At the DFT-LDA level, RhSb3 (rhodium triantimonide) (space group Im-3) (-1.2% (001) biaxial strain) shows a ΔE vs. the undeformed cell of 5.228 meV per atom and an average in-plane stress (σ_xx + σ_yy)/2 (tensile > 0) of -2.877 GPa.

According to GGA-PBE, hcp cobalt (space group P6_3/mmc) has a net magnetic moment μ of 1.6 Bohr magnetons per atom. Experiment gives Co (P63/mmc) a saturation moment per atom of 1.715 μB (extrapolated to 0 K).

According to GGA-PBEsol, RhCo3 (space group P-6m2) has a crystal density of 10.19 g/cc, a mean nearest-neighbour distance of 2.460 Å, a unit-cell edge length a of 2.553 Å, a cell length c of 8.072 Å and an avg. NN distance at the Rh site (12 neighbors) of 2.562 Å.

At the optB88-vdW level, CoK2I4 (space group P2_1/m) (+1.6% biaxial strain parallel to (001), zero out-of-plane strain) shows a largest on-site spin moment of 2.335 Bohr magnetons.

According to GGA-PBE, cubic potassium hexabromoselenate (space group Fm-3m) (remark: doubtful) has a harmonic mean of the directional hole effective masses of 1.163 m0.

According to GGA-PBE, Ni5Ba2Ge4 (space group C2/m) has a net magnetic moment μ of 0.0 Bohr magnetons per atom.

According to GGA-PBEsol, B4 zinc oxide (uniaxial strain ∥ [11-20]: -1.5%) has a unit-cell edge length a of 3.235 Å, a cell length c of 5.235 Å, a crystal density of 5.761 g/cc, a mean nearest-neighbour distance of 1.966 Å, a shortest O–X distance (X in the first shell) of 1.966 Å and a maximum first-shell bond length around oxygen of 1.973 Å. Measurements on unstrained ZnO (P63mc) find a = 3.24, c = 5.18 Å (298 K) and a density of 5.606 g/cm³ (bulk).

According to PET-OMAD-S (machine-learned potential), Ti2PbCaO6 (space group P4mm) (uniaxial strain ∥ [110]: +1.2%) has an atomic volume of 12 Å^3/atom.

At the GGA-PBEsol level, GeZrO3 (space group Amm2) (at a pressure of 1.5 GPa) shows a unit-cell edge length a of 3.951 Å, a unit-cell parameter b of 5.767 Å, a cell length c of 6.017 Å, a crystal density of 5.131 g/cc, a mean nearest-neighbour distance of 1.943 Å and an avg. NN distance at the Ge site (5 neighbors) of 2.327 Å.

According to r²SCAN, Sr2PbO4 (strontium orthoplumbate) (space group Pbam) has an atomic volume of 16 Å^3/atom. In experiments on it, the volume is 15.47 Å³/atom (diffraction).

According to GGA-PBEsol, MgCu2 (space group Fd-3m) (-2.25% biaxial strain in the (111) plane) has an atomic volume of 14 Å^3/atom. In the lab, unstrained MgCu2 (Fd-3m) shows a volume of 14.42 Å³/atom (diffraction).

According to r²SCAN, an ultrathin sheet of PbS (lead sulfide) has an electron affinity χ of 2.5 eV.

According to GGA-PBE, hexagonal close-packed lithium has a unit-cell edge length a of 3.063 Å, a cell length c of 4.993 Å, a crystal density of 0.568 g/cc and a mean nearest-neighbour distance of 3.059 Å. In experiments on Li (P63/mmc), a = 3.111 Å (hexagonal) and the density is 0.544 g/cm³ (hcp, 78 K, X-ray diffraction).

At the DFT-LDA level, PtIrMo4Nb2 (space group Pm) (uniaxial strain ∥ [010]: -0.8%) shows an atomic volume of 15 Å^3/atom.

According to MACE-MPA-0 (machine-learned potential), GaCuCl4 (space group Cmmm) (at a pressure of 2 GPa) has an atomic volume of 21 Å^3/atom. In experiments on GaCuCl4 (P-42c) at ambient pressure, the volume is 24.90 Å³/atom (288 K, diffraction).

According to revPBE, InLi3 (space group Fm-3m) (uniaxial strain ∥ [110]: -3%) has an electronic DOS in a window of about ±0.2 eV centered on the Fermi energy of 0.397 states/eV per atom and a mean magnitude of the group velocity on the Fermi surface of 8.453 10⁵ m/s.

According to r²SCAN, HfMoN2 (space group P-6m2) has an electronic DOS in a window of about ±0.2 eV centered on the Fermi energy of 0.584 states/eV per atom.

According to rVV10, Rh2FeCr (space group I4/mmm) (remark: doubtful) has a net magnetic moment μ of 0.2 Bohr magnetons per atom.

At the SevenNet-l3i5 (machine-learned potential) level, LiLaNb2O7 (space group I-4m2) shows a formation enthalpy of -2.7 eV atom⁻¹.

At the GGA-PBE level, an ultrathin sheet of KBr (potassium bromide) shows an electron affinity χ of 1.6 eV.

At the r²SCAN level, cubic perovskite MoCaO3 (remark: doubtful) shows an electronic DOS in a window of about ±0.2 eV centered on the Fermi energy of 0.347 states/eV per atom.

According to GGA-PBEsol, Ag2In3 (space group C2/m) (at 2 GPa) (remark: doubtful: the k-mesh, or the interpolation on it, may be too coarse) has a unit-cell edge length a of 5.545 Å, a unit-cell parameter b of 3.238 Å, a cell length c of 11.57 Å, a mean nearest-neighbour distance of 2.874 Å, a shortest In–X distance (X in the first shell) of 2.873 Å and a maximum first-shell bond length around indium of 3.238 Å.

At the SevenNet-l3i5 (machine-learned potential) level, La2CoTiO6 (space group Fm-3m) shows an atomic volume of 12 Å^3/atom.

According to GGA-PBEsol, Si7C4Ge3 (space group Imm2) (-1.5% biaxial strain in the (001) plane) has an atomic volume of 14 Å^3/atom.